Compound	Space group	Functional	Volume [Å³/atom]	expt.
TaV2C	Cmcm, no. 63	r²SCAN+rVV10	11.7	-
Ti(SeO3)2	P21/c, no. 14	r2SCAN	14.1	volume = 13.75 Å³/atom (diffraction)
alpha-Zr	P63/mmc, no. 194	r2SCAN	23.5	volume = 23.28 Å³/atom (diffraction)
MgIr7	Fm-3m, no. 225	r2SCAN	14.2	-